With r²SCAN, we obtain for monoclinic lithium metagermanate (Li2GeO3) [Cc, no. 9] a volume of 10.5 Å³ per atom. In experiments on Li2GeO3 (Cmc21), the volume is 10.66 Å³/atom (diffraction).
With PBEsol, we obtain for NaLiSc2S4 [P3m1] (at 16 GPa) a volume of 15.5 Å³ per atom.
Calculations on K4Au2PBi [Amm2] (-2% uniaxial strain along [100]) with r²SCAN yield a volume of 31.9 Å³ per atom.
Calculations on orthorhombic SrHgGeSe4 [Ama2, no. 40] (pressurized to 3 GPa) with PET-OMAD-S+D3(BJ) (machine-learned potential) yield a volume of 24.0 Å³ per atom. Measurements on SrHgGeSe4 (Ama2) at ambient pressure find a volume of 27.61 Å³/atom (293 K, diffraction).
With PBEsol, we obtain for tetragonal Sc2CoIn8 [P4/mmm, no. 123] a volume of 21.0 Å³ per atom.
Calculations on trigonal ZrTaC2 [P-3m1, no. 164] with PBEsol yield a volume of 11.8 Å³ per atom.
Calculations on Mn4Fe2PbGa [P-4m2] with SevenNet-l3i5 (machine-learned potential) (remark: not the ground state; doubtful: it relaxed to a cell whose proportions differ from the given one's by over 8%) yield a volume of 13.9 Å³ per atom.
Calculations on tetragonal NpAsS [P4/nmm, no. 129] (ε_biax = +0.5% in the (001) plane) with PBEsol yield a volume of 19.2 Å³ per atom.
Calculations on rhombohedral Ta5Cr2 [R-3m, no. 166] with PBEsol yield a volume of 15.9 Å³ per atom.
Calculations on In2Al5Sb6As [R3m] (-4.5% biaxial strain in the (0001) plane) with PBEsol yield a volume of 28.0 Å³ per atom.
With PET-OMat-S (machine-learned potential), we obtain for tetragonal Ta5Mn4Ir [P4/mmm, no. 123] ([110] axis strained uniaxially by +1.2%) a volume of 14.8 Å³ per atom.
With PBEsol, we obtain for orthorhombic dialuminum triselenide (Al2Se3) [Pna2_1, no. 33] a volume of 21.5 Å³ per atom. When Al2Se3 (Cc) is measured, the volume is 24.63 Å³/atom (diffraction).
Calculations on orthorhombic Sc6CrIr5 [Immm, no. 71] (pressurized to 3 GPa) with PET-OMat-S (machine-learned potential) yield a volume of 16.7 Å³ per atom.
Calculations on hexagonal Ti4AuAsO2 [P-6m2, no. 187] with MS1 yield a volume of 13.3 Å³ per atom.
Calculations on trigonal ordered Zr0.5Ti2.5C2 [P3m1, no. 156] with HSE06 yield a volume of 12.7 Å³ per atom.
Calculations on Hf2Ni2Zn3 [C2/m] with PBEsol yield a volume of 14.6 Å³ per atom.
Calculations on monoclinic Sn3HfSSe7 [Cm, no. 8] ([010] axis strained uniaxially by -0.5%) with rVV10 yield a volume of 26.5 Å³ per atom.
Calculations on trigonal Li3AgY4Se8 [P-3m1, no. 164] with r²SCAN yield a volume of 23.6 Å³ per atom.
Calculations on orthorhombic ordered Sn0.1Ge0.1Si0.8 [Imm2, no. 44] ([001] axis strained uniaxially by +1%) with SCAN+rVV10 yield a volume of 21.5 Å³ per atom.
With SevenNet-0 (machine-learned potential), we obtain for tetragonal Co5AlCu [I4mm, no. 107] a volume of 11.3 Å³ per atom.
Calculations on hexagonal V4ZnAlC2 [P-6m2, no. 187] ([1-100] axis strained uniaxially by +2%) with r2SCAN+D3(BJ) yield a volume of 11.8 Å³ per atom.
Calculations on trigonal Ni3Ag6Sn2Bi [P3m1, no. 156] with r2SCAN+rVV10 yield a volume of 17.2 Å³ per atom.
With LDA, we obtain for tetragonal CdSn3O4 [I4mm, no. 107] a volume of 15.9 Å³ per atom.
With PET-OMat-S+D3(BJ) (machine-learned potential), we obtain for monoclinic Sb2Ga2S5Se [C2, no. 5] a volume of 24.5 Å³ per atom.